Formula	Space group	Case	Functional	Remark	Result	measured
Sn2Cd3Se2Te3	C2/m	-	r2SCAN	-	volume per atom 27.8 Å3/atom	-
Ni₃Pt₄Ru₂Fe₃	P2/m	-	HSE06	not the ground state; doubtful: it includes the strain energy of another functional's geometry	formation energy from the elements -0.29 eV atom⁻¹	-
NiTmGe	P6₃/mmc	-	PBEsol	-	volume per atom 17.4 Å3/atom	-
ZrNiO₃	R3̄	-	HSE06	-	formation energy from the elements -2.64 eV atom⁻¹	-
CrMnF₅	C2/c	-	MACE-MPA-0 (machine-learned potential)	-	volume per atom 13.6 Å3/atom	volume 13.26 Å³/atom (diffraction)
In₃AlScYTe₆	C2	C2 atomic arrangement with 40% mixed pairs	PBEsol	-	near-Fermi-level density of states (DOS, window half-width ≈ 0.4 eV) 0.257 states/eV per atom	-
Mg2V3O8	C2/m	+3% biaxial strain in the (001) plane	r2SCAN	-	net magnetic moment μ 0.08 μ_B/atom	-
NbScO₄	Cmmm	-0.8% axial strain in the [100] direction	SevenNet-l3i5 (machine-learned potential)	-	volume per atom 12.2 Å3/atom	-